We ran PBEsol0 on In2PCl [P-6m2] (at 6 GPa) and found that its calculated band gap is 0.00 eV. We ran PBE on the ruthenium iridium oxide RuIrO₃ [R3c] and found that its calculated band gap is 0.00 eV. When Ge₂SiN₄ [R3m] (under biaxial strain of +1.5% in the (0001) plane) is calculated with PBE0@PBE, the calculated band gap is 3.71 eV. We ran PBEsol on Li₂PbPBi [P4mm] and found that its calculated band gap is 0.00 eV. We ran HSEsol on ordered KHg₀.₅Zn₀.₅As [P6̄m2] and found that its calculated band gap is 0.00 eV. As measured, unstrained Lu2Si2O7 (C2/m) has an optical gap of 7.15 eV (10 K, exciton peak in synchrotron VUV luminescence excitation). We ran PBEsol+D3 on Lu2Si2O7 [C2/m] (+2% biaxial strain in the (010) plane, other dimensions held) and found that its calculated band gap is 4.50 eV. We ran PBEsol on the strontium titanium niobium oxide Sr₂TiNbO₆ [I4/m] (under uniaxial strain of -2% in the [100] direction) and found that its calculated band gap is 0.00 eV. When PbHgSSe [Pmm2] (under an applied pressure of 6 GPa) is calculated with PBEsol, the calculated band gap is 0.00 eV. When HgCdOSe [P3m1] (fixed HgZnOSe cell) is calculated with PBEsol, the calculated band gap is 0.00 eV. When ordered Sn₀.₅Ge₀.₅F₄ [C2/m] is calculated with PBE0, the calculated band gap is 6.31 eV. In the lab, unstrained GaP0.5As0.5 (alloy, F-43m) shows a band gap of 2.0 eV (300 K). We ran HSE06@PBE on ordered GaP₀.₅As₀.₅ [Cm] (under biaxial strain of -2% in the (100) plane) and found that its calculated band gap is 1.70 eV. In experiments on NiMnSb (C1_b half-Heusler, F-43m) at ambient pressure, the band gap is 0 eV (metallic, no gap). When half-Heusler NiMnSb (under an applied pressure of 10 GPa) is calculated with r2SCAN, the calculated band gap is 0.00 eV. Measurements on Ba2YNbO6 (Fm-3m) find a band gap of 3.8 eV (powder, diffuse reflectance). When double perovskite Ba₂YNbO₆ is calculated with PBEsol, the calculated band gap is 2.95 eV. When Al3AsSb2 [P3m1] is calculated with GW (G₀W₀@LDA), the calculated band gap is 0.77 eV. When ordered ZnS₀.₅Se₀.₅ [P4̄m2] (under biaxial strain of +1.5% in the (001) plane) is calculated with PBEsol, the calculated band gap is 1.50 eV. When Cu3Au-type NiPt₃ (under biaxial strain of -1.2% in the (110) plane) is calculated with PBE+rVV10L, the calculated band gap is 0.00 eV.